First-principles data

formula  symmetry  theory  atomic volume [A^3/atom]  expt.
Ba₃Sr₂Ti₅O₁₅ (barium strontium titanium oxide)  C2/m  optB86b-vdW  12  -
ScPd  Pm-3m  BLYP  19  volume 17.69 Å³/atom (diffraction)
Rb5Li6B11O22  C2  vdW-DF2  13  volume 12.34 Å³/atom (153 K, diffraction)
DyCuGe (dysprosium copper germanide)  P6₃mc  SCAN  18  -